Calculated properties

1. ZnCoP2S6 [P21]: HSE06 calculated direct band gap 2.67 eV
2. Ca2Hg3CdO6 [P63/mcm]: HSE06 calculated direct band gap 3.41 eV
3. Cr2Zr2TiO12 [C2/c]: HSE06 calculated direct band gap 3.26 eV
4. zeta-V2O5: HSE06 calculated direct band gap 3.21 eV; vs expt.: V2O5 (Pmmn): smallest direct gap 2.3 eV (powder, diffuse reflectance)
5. Na2BiNbO6 [R3]: r²SCAN calculated direct band gap 2.08 eV
6. Ge3Se5F2 [I-4]: HSE06+D3 calculated direct band gap 2.41 eV, calculated Eg (with SOC) 2.27 eV, ρ 4.60 g/cm^3, decomposition energy (negative if stable) 13 meV atom⁻¹
7. YGaN2 [Pna21]: HSEsol calculated direct band gap 3.61 eV, calculated Eg (with SOC) 3.61 eV, ρ 5.55 g/cm^3, decomposition energy (negative if stable) 196 meV atom⁻¹
8. Li2CaHf2N4 [R-3m]: HSE06 calculated direct band gap 2.93 eV, calculated Eg (with SOC) 1.99 eV